{"compound": "Y2TlTe6", "space_group": "I4/mmm", "method": "vdW-DF-cx", "heat of formation [eV/atom]": -0.88}
{"compound": "Heusler AlHfCu2", "method": "linear response in PBEsol", "electron-phonon coupling constant": 0.33}
{"compound": "Si2O3H3F5", "space_group": "P1", "method": "r2SCAN+rVV10", "volumetric mass density [g/cc]": 3.21, "cohesive energy [eV/atom]": 4.82}
{"compound": "Li2B7N5H8", "space_group": "P1", "method": "G0W0 with the Bethe-Salpeter equation (from r2SCAN)", "calculated optical energy gap from BSE on top of G0W0 [eV]": 5.98, "energy of the lowest-lying direct excitonic state at the G₀W₀+BSE level [eV]": 5.98, "calculated binding energy of the exciton associated with the optical gap [eV]": 1.05}
{"compound": "BiAuLi", "space_group": "F-43m", "method": "DFT-r2SCAN", "heat of formation [eV/atom]": -0.40}
{"compound": "AlOs2Si", "space_group": "Fm-3m", "method": "DFT-r2SCAN", "heat of formation [eV/atom]": -0.44}
{"compound": "SbSI (antimony sulfoiodide)", "space_group": "P3m1", "lab value": "SbSI (Pnma): volume 29.73 Å³/atom (diffraction)", "method": "r2SCAN+D4", "volume per atom [Å^3/atom]": 31.3}
{"compound": "PtMgGe", "space_group": "F-43m", "method": "DFT-r2SCAN", "volume per atom [Å^3/atom]": 18.4}
{"compound": "CsSrPSeS3", "space_group": "Pnma", "method": "r2SCAN+rVV10", "volume per atom [Å^3/atom]": 28.8}
{"compound": "K4H2Cl", "space_group": "R-3m", "method": "r2SCAN+rVV10, from the optical spectrum", "conduction-electron plasma energy [eV]": 1.81}
{"compound": "BeZrSi", "space_group": "P63/mmc", "method": "r2SCAN+rVV10", "volume per atom [Å^3/atom]": 14.4}
{"compound": "FeTe2 (iron ditelluride)", "space_group": "Pa-3", "lab value": "FeTe2 (Pnnm): cohesive energy 3.02 eV per atom (atomization enthalpy at 298 K, from formation enthalpy); FeTe2 (frohbergite, Pnnm): density 8.067 g/cm³ (calculated from X-ray cell)", "method": "DFT-r2SCAN", "volumetric mass density [g/cc]": 6.98, "energy relative to the most stable decomposition products [meV atom⁻¹]": 47, "cohesive energy [eV/atom]": 3.11, "density of states at the Fermi energy [per eV per atom]": 0.46}
{"compound": "CuGa3P2S2", "space_group": "P-4m2", "method": "DFT-HSE06", "calculated minimum vertical gap between the valence and conduction bands [eV]": 1.92}
{"compound": "W2PaThB4", "space_group": "Pmn21", "method": "DFT-r2SCAN", "volume per atom [Å^3/atom]": 13.7}
{"compound": "PbZr3", "space_group": "Pm-3m", "method": "DFT-r2SCAN", "volume per atom [Å^3/atom]": 22.8}
{"compound": "Al2BaF8", "space_group": "I4/mmm", "method": "DFT-r2SCAN", "calculated bandgap energy [eV]": 7.98}
{"compound": "Ir3TmB2", "space_group": "P6/mmm", "method": "DFT-r2SCAN", "remark": "4f moments left out", "magnetic moment [μB/atom]": 0.00}
{"compound": "NiSrN", "space_group": "P42/mmc", "method": "phonons alone in r2SCAN, at 300 K", "r2SCAN electron mean free path at 300 K [nm]": 31.7}
{"compound": "antifluorite magnesium germanide", "lab value": "formation enthalpy -115.2 kJ/mol (cubic, 298 K)", "method": "DFT-r2SCAN", "heat of formation [eV/atom]": -0.35}
{"compound": "MgIn2Se2S2", "space_group": "R-3m", "method": "r2SCAN+rVV10", "m*_DOS,e [m_e]": 0.17, "m*e along the lightest axis [m_e]": 0.16, "largest principal value of the conduction-band effective mass tensor [m_e]": 0.23, "splitting between the lowest and next conduction bands at the conduction band minimum [eV]": 1.16, "valence-band DOS effective mass [m_e]": 8.13, "minimum eigenvalue of the hole effective-mass tensor [m_e]": 1.88}
{"compound": "Na2HfO3 (sodium hafnate)", "space_group": "C2/m", "method": "r2SCAN, of the electrons alone, at long wavelengths", "double refraction": 0.169, "optical refractive index": 1.808}
{"compound": "Cu2AuNbSe4", "space_group": "P-42m", "method": "DFT-HSE06", "calculated minimum vertical gap between the valence and conduction bands [eV]": 2.51}
{"compound": "Ni2LaP2", "space_group": "I4/mmm", "method": "r2SCAN, quasi-harmonic to first order", "average linear CTE at 300 K (r2SCAN) [×10⁻⁶ K⁻¹]": 7.8, "average linear thermal expansion coefficient from 300 to 1000 K calculated with r2SCAN [×10⁻⁶ K⁻¹]": 8.6, "average Grüneisen parameter at 300 K (r2SCAN)": 0.99, "(∂P/∂T)_V at 300 K (r2SCAN) [MPa/K]": 2.37}
{"compound": "A15 Ta3Si", "method": "r2SCAN+rVV10", "volume per atom [Å^3/atom]": 16.4}
{"compound": "InTi", "space_group": "P4/mmm", "method": "PBEsol with the coupling to phonons", "electronic specific heat coefficient γ [mJ/(mol K²)]": 4.53}
{"compound": "Cs2Sb2B2O7", "space_group": "P-3m1", "system": "gap: G0W0", "method": "the Bethe-Salpeter equation (on r2SCAN's bands)", "Bethe-Salpeter binding energy Eb of the first singlet exciton [eV]": 0.732, "energy of the first bright exciton relative to the lowest singlet exciton [meV]": 0.000, "total oscillator strength f_tot of the first bright exciton [per nm³]": 4.29, "lowest bright exciton oscillator strength for optimally polarised light [per nm³]": 6.4, "ΔEST [meV]": 525.9}
{"compound": "Zr2MgCaN4", "space_group": "R-3m", "method": "DFT-r2SCAN", "remark": "without LO-TO splitting", "highest optical phonon frequency at Γ [cm^-1]": 648}
{"compound": "WTe2O7", "space_group": "Pmn21", "method": "r2SCAN+D4", "magnetic moment [μB/atom]": 0.00}
{"compound": "defect chalcopyrite zinc indium selenide", "lab value": "smallest direct gap 1.82 eV (thiogallate, 300 K, optical)", "method": "DFT-HSE06", "calculated minimum vertical gap between the valence and conduction bands [eV]": 1.94}
{"compound": "CuTl3I4", "space_group": "I-43m", "method": "r2SCAN+rVV10", "volume per atom [Å^3/atom]": 34.8}
{"compound": "NbMo2Ge", "space_group": "P42/mmc", "method": "DFT-r2SCAN", "300 K resistivity of 8-nm-wide square nanowires calculated with the r²SCAN functional [uOhm cm]": 37.9}
{"compound": "Sc2HfSe4", "space_group": "Cmmm", "method": "r2SCAN+rVV10", "spin polarization P of the electric current (P < 0 for minority spin) [%]": 0.0}